Calculated properties

compound  symmetry  case  method  remark  result  experiment
ZrNiCuAl  P-3m1  neutral Zr-on-Cu antisite, 32-atom cell  hybrid DFT (HSE06)  -  density of states within about 0.4 eV of the Fermi level 0.417 states/eV per atom  -
MgRh3In2  P4/mmm  Pb substituting for In, 1 in 8  OFR2  doubtful: the average over energy may be far from the value at the Fermi level itself, and can even change the other way  density of states within about 0.4 eV of the Fermi level 0.309 states/eV per atom  -
MgO4V2  I41/amd, #141  -  hybrid DFT (HSE06)  not the ground state  density of states within about 0.4 eV of the Fermi level 0.015 states/eV per atom; largest spin moment on one atom 1.677 μB  ordered moment 0.7 μB (for V, neutron diffraction)
Al4Pt3TiY2  P-4m2, #115  neutral Al vacancy (site 3 of 3), 30-atom simulation cell  HSE03  -  density of states within about 0.4 eV of the Fermi level 0.591 states/eV per atom  -
MnCo2Ge  Fm-3m  Mo substituting for Mn, 1 in 8  DFT (r2SCAN)  -  density of states within about 0.4 eV of the Fermi level 0.320 states/eV per atom; spin polarisation near the Fermi level 81.11 %; net spin moment of the cell 39 μB; largest spin moment on one atom 3.349 μB  -
GeMo2Si7W2  Cm, #8  neutral Mo vacancy, 36-atom simulation cell  DFT (PBEsol)  -  density of states within about 0.4 eV of the Fermi level 0.138 states/eV per atom  -
Cs3O4Pt  I4/mmm, #139  Se substituting for O, site fraction 1/16  DFT (PBEsol)  doubtful: the cell isn't fully relaxed  density of states within about 0.4 eV of the Fermi level 0.977 states/eV per atom  -
Au2CuZn4  R-3m, #166  neutral Cu vacancy, 28-atom simulation cell  DFT (r2SCAN)  doubtful  density of states within about 0.4 eV of the Fermi level 0.247 states/eV per atom  -
B2BaRh2  I4/mmm, #139  neutral native B interstitial, 25-atom simulation cell  DFT (PBEsol)  -  density of states within about 0.4 eV of the Fermi level 0.339 states/eV per atom  -
Bi3Sr5  P63/mcm, #193  La substituting for Sr (14-fold site), site fraction 1/20  hybrid DFT (HSE06)  doubtful: a missing or small moment may come from starting with too little spin, or none  density of states within about 0.4 eV of the Fermi level 0.253 states/eV per atom  -
NbNiGe  I4/mmm  Sb substituting for Ge, 1 in 10  HSE03  -  density of states within about 0.4 eV of the Fermi level 0.513 states/eV per atom  -
Sc3Y2  I4/mmm, #139  -  mBEEF  -  density of states within about 0.4 eV of the Fermi level 1.672 states/eV per atom  -
PdS6Ta2  C2/m, #12  Se substituting for S (site 2 of 3), site fraction 1/18  OFR2  -  density of states within about 0.4 eV of the Fermi level 0.118 states/eV per atom  -
Ge2Nb3SiTi3  P31m, #157  neutral Nb-on-Ti antisite, 27-atom simulation cell  optB88-vdW  -  density of states within about 0.4 eV of the Fermi level 0.821 states/eV per atom  -
CsO6Te2  Fd-3m, #227  -  mBEEF  -  density of states within about 0.4 eV of the Fermi level 0.057 states/eV per atom  -
211 MAX phase AlCTi2  -  -  vdW-DF3-opt1  -  density of states within about 0.4 eV of the Fermi level 0.402 states/eV per atom  -
Au2Ga2Sr  P4/nmm, #129  -  hybrid DFT (HSE06)  -  density of states within about 0.4 eV of the Fermi level 0.383 states/eV per atom  -
Hf2AlN MAX phase  P63/mmc  neutral Al-on-Hf antisite, 32-atom cell  DFT (r2SCAN)  -  density of states within about 0.4 eV of the Fermi level 0.319 states/eV per atom  -
InPd3  Pm-3m, #221  Pt substituting for In, 12.5% Pt substitution  DFT (r2SCAN)  -  density of states within about 0.4 eV of the Fermi level 0.780 states/eV per atom  -
Hf5N2Zr2  C2/m, #12  O substituting for N, site fraction 1/8  r²SCAN+D3(BJ)  -  density of states within about 0.4 eV of the Fermi level 0.798 states/eV per atom  -
N3Ta2W  P-6m2, #187  neutral N vacancy (next to 6 Ta), 24-atom simulation cell  DFT (r2SCAN)  -  density of states within about 0.4 eV of the Fermi level 0.339 states/eV per atom  -
FeN3Sr3  P63/m, #176  Bi substituting for Sr, site fraction 1/12  DFT (r2SCAN)  -  density of states within about 0.4 eV of the Fermi level 0.115 states/eV per atom; spin polarisation near the Fermi level -22.69 %; net spin moment of the cell 0.996 μB; largest spin moment on one atom 1.721 μB  -
Hf3Si2  P4/mbm  Nb substituting for Hf (6-fold site), 4.17% Nb  HISS  -  density of states within about 0.4 eV of the Fermi level 0.444 states/eV per atom  -
Al5Ni2Ti  I4/mmm, #139  neutral Al vacancy (13-fold site), 32-atom simulation cell  DFT (r2SCAN)  -  density of states within about 0.4 eV of the Fermi level 0.406 states/eV per atom  -